Calculated properties

## MgS (F-43m)
SCAN results
remark: without LO-TO splitting
top optical phonon: 338 cm⁻¹
lab value: MgS (Fm-3m): highest zone-centre phonon = 240 cm⁻¹ (infrared spectroscopy)

## cubic K$_2$S (Fm$\bar{3}$m)
LDA results
remark: without LO-TO splitting
top optical phonon: 185 cm⁻¹

## hexagonal BN (P$\bar{6}$m2), -1.6% (0001) biaxial strain
r2SCAN+rVV10 results
remark: without LO-TO splitting
top optical phonon: 1458 cm⁻¹
lab value: unstrained BN (hexagonal, AA' stacking, P63/mmc): highest zone-centre phonon = 1366 cm⁻¹ (Raman spectroscopy)

## SiO2 (I41/amd), -2.4% uniaxial strain along [100]
SevenNet-0+D3(BJ) (machine-learned potential) results
remark: without LO-TO splitting
top optical phonon: 981 cm⁻¹
lab value: unstrained SiO2 (P42/mnm): highest zone-centre phonon = 966.2 cm⁻¹ (Raman)

## tetragonal Sr$_3$HfVO$_7$ (I4mm)
CHGNet 0.3.0 (machine-learned potential) results
remark: without LO-TO splitting
top optical phonon: 634 cm⁻¹

## hexagonal AlBP$_2$ (P$\bar{6}$m2)
PBE+D4 results
remark: without LO-TO splitting
top optical phonon: 726 cm⁻¹

## Al8C5 (R-3m)
SevenNet-l3i5 (machine-learned potential) results
remark: without LO-TO splitting
top optical phonon: 778 cm⁻¹

## tetragonal AlInSb$_2$ (P$\bar{4}$m2), +1.5% strain applied along the [001] axis
LDA results
remark: without LO-TO splitting
top optical phonon: 313 cm⁻¹